First-principles data

hybrid DFT (HSE06) run on NbW5 [P-3m1, no. 164] finished: density of states within about 0.2 eV of the Fermi level = 0.270 states/eV per atom, shear modulus (Hill average) = 147.3 GPa, Young's modulus (Hill average) = 380.5 GPa, elastic constant C11 = 491.3 GPa, elastic constant C12 = 207.5 GPa, elastic constant C13 = 214.1 GPa
DFT (PBEsol) run on AgIn3P2Se2 [P-4m2, no. 115] finished: volume = 26.3 Å³/atom
DFT (PBEsol) run on NaLa2TaS3O3 [Pc, no. 7] finished: static dielectric constant = 22.2
r2SCANh run on HgZn3S4 [Cm, no. 8], under 2 GPa pressure finished: calculated smallest direct gap = 2.302 eV
DFT-LDA run on BiGeSbSe4 [R3m] (remark: doubtful: the gap is so narrow that the bands may be inverted) finished: hole mass (harmonic mean over directions) = 0.368 m_e
vdW-DF-C09 run on TiNbPt6 [P4/mmm, no. 123] finished: density of states within about 0.2 eV of the Fermi level = 1.083 states/eV per atom
r2SCAN+SOC run on InGa3N4 [Pm] finished: calculated band gap = 1.41 eV; vs measured: InGa3N4 (alloy, P63mc): band gap 2.55 eV (film, 105 nm, 295 K, optical transmission)
BEEF-vdW run on AgI3 [R-3m, no. 166] finished: volume = 42.6 Å³/atom
DFT (PBEsol) run on RbLiMg3O4 [Cm] finished: bulk modulus = 79 GPa
PET-OMat-S (machine-learned potential) run on Sr2NiAuP2 [P-6m2, no. 187] finished: shear modulus (Hill average) = 34.63 GPa, Young's modulus (Hill average) = 89.13 GPa, elastic constant C11 = 136.2 GPa, elastic constant C12 = 59.03 GPa, elastic constant C13 = 44.20 GPa, elastic constant C33 = 83.88 GPa
LAK run on FeIn [P6/mmm, no. 191] finished: density of states within about 0.2 eV of the Fermi level = 0.485 states/eV per atom, spin polarisation near the Fermi level = -46.39 %, largest spin moment on one atom = 2.808 μB
DFT (r2SCAN) run on Ti3Au2Ga [P4/mmm, no. 123], in the Ti3Pt2Ga lattice finished: mean distance to the nearest neighbour = 2.756 Å, mean distance from the Au site to its 12 nearest neighbours = 2.812 Å
DFT (PBEsol) run on RhAgCu2 [Fm-3m, no. 225] finished: bulk modulus = 177 GPa
LDA (VWN) run on TaNb5S6 [P-31m, no. 162], +2% biaxial strain parallel to (0001) finished: density of states within about 0.4 eV of the Fermi level = 0.637 states/eV per atom
DFT (PBEsol) run on SrZnInAl2 [Imm2] (remark: without LO-TO splitting) finished: highest zone-center phonon frequency = 322 cm-1
DFT (PBEsol) run on Zn5SSe4 [R3m, no. 160], +2.4% biaxial strain parallel to (11-20) finished: calculated smallest direct gap = 0.984 eV; vs measured: ZnS0.2Se0.8 (P63mc): band gap 2.84 eV (nanostructure, UV-vis absorption edge)
DFT (r2SCAN) run on Pb2Zn2S3Te [R3m] (remark: doubtful: the gap is so narrow that the bands may be crossed or inverted) finished: calculated smallest direct gap = 1.079 eV
hybrid DFT (HSE06) run on Pb2HfTiO6 [R3] finished: calculated band gap = 3.42 eV
DFT (PBEsol) run on RuGa2Al6 [P-62m, no. 189] finished: formation energy = -0.22 eV/atom
DFT (PBEsol) run on SrCu2 [P6/mmm, no. 191], in the SrZn2 lattice (remark: without LO-TO splitting) finished: highest zone-center phonon frequency = 124 cm-1
DFT (PBEsol) run on MgCdSe2 [Cm] finished: volume = 27.1 Å³/atom
DD-RSH-CAM run on Ge2N2O [Cmc21], +1.6% biaxial strain in the (001) plane, other dimensions held finished: calculated smallest direct gap = 5.587 eV
DFT (PBEsol) run on CuAgGa2Br8 [C2, no. 5] finished: lowest optical phonon at the zone centre (negative if imaginary) = 25.82 cm⁻¹, mean electronic relative permittivity = 3.840, long-wavelength refractive index (mean over directions) = 1.960
DFT (PBEsol) run on Ba2HfPtO6 [Fm-3m, no. 225] finished: volume = 13.5 Å³/atom
PET-MAD-S 1.6 (machine-learned potential) run on Ge5HfN8 [R-3m, no. 166] finished: elastic constant C44 = 140.0 GPa, Poisson's ratio (Hill average) = 0.227, longitudinal speed of sound in a polycrystal = 7.614 km/s, transverse speed of sound in a polycrystal = 4.524 km/s, elastic Debye temperature = 681.4 K
hybrid DFT (HSE06) run on NaTiSe2 [I-4m2, no. 119] finished: volume = 25.7 Å³/atom
GLLB-SC run on chalcopyrite CuGaS2 [I-42d] finished: calculated band gap = 2.18 eV; vs measured: band gap 2.43 eV (chalcopyrite, direct)
PET-OMAD-S (machine-learned potential) run on Pb5S3Se2 [C2/m, no. 12] finished: formation energy = -0.54 eV/atom
DFT (PBEsol) run on GaAl2P2As [I-4m2, no. 119], +3% axial strain in the [110] direction finished: lowest optical phonon at the zone centre (negative if imaginary) = 91.61 cm⁻¹, mean lattice thermal conductivity at 300 K = 36.37 W/(m K), lattice thermal conductivity across the c axis at 300 K = 41.37 W/(m K), mean lattice thermal conductivity at 300 K with a single isotope of each element = 37.10 W/(m K)
G0W0+BSE run on ZnHOF [R3m, no. 160], input structure in space group R3m finished: binding energy of the lowest direct exciton = 0.721 eV, energy of the lowest bright exciton = 5.470 eV, refractive index at 589 nm with excitons = 1.606
DFT (PBEsol) run on Ba2CaB2O6 [R-3m, no. 166] (remark: without LO-TO splitting) finished: highest zone-center phonon frequency = 1214 cm-1
DFT (r2SCAN) run on IrSb3 [Im-3], -1.6% biaxial strain in the (111) plane finished: energy relative to the unstrained cell = 8.716 meV/atom, mean in-plane stress, positive in tension = -3.519 GPa